DFT results

PBEsol gives N$_{2}$OTiZr (space group #12) an atomic volume of 12.0 Å³/atom.
HSE06+D3(BJ) predicts that HfSe$_{6}$SnZr (space group #146) has an enthalpy of mixing ΔH$_{mix}$ from the R$\bar{3}$ end members HfSn$_{2}$Se$_{6}$ and HfZr$_{2}$Se$_{6}$ of 27.34 meV per atom.
mBEEF predicts that NiAs-type niobium(II) sulfide (space group #194) (under uniaxial strain of -1% in the [1$\bar{1}$00] direction) has an electronic DOS in a window of about ±0.2 eV centered on the Fermi energy of 0.627 states/eV per atom, an average v$_{F}$ of 5.568 10⁵ m/s, a strain energy of 0.861 meV per atom and a stress along the uniaxial loading direction (positive for tension) of -1.679 GPa.
HSE06 predicts that Ba$_{3}$In$_{2}$O$_{6}$ (space group #139) has a calculated energy band gap of 2.10 eV. As measured, it has a band gap of 2.8 eV (tetragonal, powder).
SevenNet-0+D3(BJ) (machine-learned potential) predicts that ordered Al$_{3.5}$Ga$_{0.5}$CO$_{4}$ (space group #8) has an atomic volume of 12.6 Å³/atom.
LDA predicts that Sr2CaO3 (space group P-3m1) has a lowest optical phonon frequency at Γ (imaginary shown as negative) of 104.6 cm-1.
LDA predicts that BaSn$_{3}$Te$_{4}$ (space group #221) has a G$_{VRH}$ of 21.94 GPa, an isotropic Young's modulus in the Voigt–Reuss–Hill (VRH) scheme of 56.77 GPa, a maximum zone-centre vibrational frequency of the computational cell of 164.3 cm-1, a ν$_{H}$ of 0.294, a polycrystalline longitudinal sound velocity of 3.470 km/s and a polycrystalline transverse sound velocity of 1.875 km/s.
PET-OMat-S (machine-learned potential) gives ordered In$_{0.5}$Al$_{0.5}$Sb (space group #160) an energy relative to the P$\bar{4}$m2 phase of 6.70 meV per atom.
PBEsol predicts that AgF$_{6}$KPt (space group #149) has a B$_{0}$ of 23 GPa.
PBEsol gives RbLi7O4 (space group P-43m) an atomic volume of 10.5 Å³/atom.
r2SCAN+D3(BJ)-ATM predicts that La4TeSe3At4 (space group Cm) has a calculated energy band gap of 2.30 eV.
PBEsol gives Hf2ZrRu3Fe3Si3 (space group Imm2) a ΔH$_{f}$ of -0.65 eV atom⁻¹.
r2SCAN predicts that InGa2BSb3P (space group Cm) (+2% biaxial strain in the (010) plane, other dimensions held) has a strain energy of 8.827 meV per atom and an average in-plane stress (tensile positive) of 2.642 GPa.
PBEsol gives ordered CdSn$_{0.5}$Si$_{0.5}$As$_{2}$ (space group #121) (uniaxial [100] strain of +3.6%, laterally clamped) (remark: without LO-TO splitting) a highest Γ-point phonon frequency of 364 cm-1.
HSE06 gives KCu2As2 (space group I4/mmm) an atomic volume of 18.9 Å³/atom.
mBEEF predicts that Co3Cu (space group P4/mmm) has a ΔH$_{f}$ of -0.01 eV atom⁻¹.
r2SCAN gives Ba$_{2}$O$_{5}$RbTa (space group #71) (-1.6% (010) biaxial strain) a first-shell Ba bond distance (max.) of 2.733 Å and a relative change in the (010) interplanar spacing of 1.282 %.
r2SCAN+D3(BJ) predicts that Ag$_{2}$Cl$_{6}$Zr (space group #148) (+1% (0001) biaxial strain) has a lowest optical phonon frequency at Γ (imaginary shown as negative) of 29.63 cm-1.
AM05 gives Hf$_{2}$Rh$_{3}$Sc (space group #123) a ΔH$_{f}$ of -0.88 eV atom⁻¹.
r2SCAN gives ordered Rb$_{0.5}$K$_{0.5}$Ba$_{0.5}$Sr$_{0.5}$I$_{3}$ (space group #146) a lowest optical phonon frequency at Γ (imaginary shown as negative) of 28.31 cm-1, a direction-averaged optical dielectric constant of 2.885, an orientationally averaged refractive index in the long-wavelength limit of 1.698 and a birefringence Δn (n$_{e}$ − n$_{o}$) of -0.004.
PBEsol gives ordered MoAs$_{0.4}$P$_{0.6}$ (space group #187) (lattice fixed to that of Ta$_{5}$As$_{2}$P$_{3}$) a basal-plane resistivity due to electron-phonon scattering at 300 K of 20.44 μΩ-cm, a c-axis resistivity due to electron-phonon scattering at 300 K of 15.76 μΩ-cm, an electron-phonon coupling constant λ of 0.335 and an average distance an electron travels between collisions at 300 K of 6.611 nm.
HSE03 gives Ge$_{3}$Pd$_{3}$Ti$_{2}$V (space group #38) (remark: not the ground state; doubtful) an atomic volume of 15.2 Å³/atom.
PBEsol+SOC predicts that AgGaV$_{2}$ (space group #123) has an electronic DOS in a window of about ±0.2 eV centered on the Fermi energy of 0.978 states/eV per atom and an average v$_{F}$ of 3.005 10⁵ m/s.
HSE06 predicts that Ba$_{3}$Cu$_{2}$O$_{5}$Sc$_{2}$Te$_{2}$ (space group #139) has a calculated energy band gap of 2.31 eV.
LDA gives AuCa$_{2}$N (space group #166) an atomic volume of 18.7 Å³/atom. When AuCa2N (Cmcm) is measured, the volume is 19.89 Å³/atom (diffraction).
r2SCAN+D3(BJ)-ATM gives ordered In$_{1.5}$Ga$_{0.5}$Se$_{3}$ (space group #146) a ΔH$_{f}$ of -0.61 eV atom⁻¹.
r2SCAN predicts that As$_{2}$Bi$_{2}$HgIn (space group #6) (lattice fixed to that of CdHgBi$_{2}$As$_{2}$) has a calculated energy band gap of 0.00 eV.
r2SCAN gives indium antimonate (InSbO$_{4}$) (space group #63) a lowest optical phonon frequency at Γ (imaginary shown as negative) of 99.07 cm-1.
PBEsol predicts that VZn (space group #11) (lattice fixed to that of VCu) (remark: doubtful) has an average v$_{F}$ of 2.749 10⁵ m/s.
r2SCAN predicts that MgCd4O5 (space group I-4) (-2.25% uniaxial strain along [001]) has an atomic volume of 15.2 Å³/atom.
PBEsol gives HfPtS$_{8}$Ti$_{2}$ (space group #12) an average nearest-neighbor distance at the 6-coordinate Ti site of 2.422 Å.
HSE06 gives GeSr$_{2}$Zn$_{3}$ (space group #25) an atomic volume of 25.7 Å³/atom.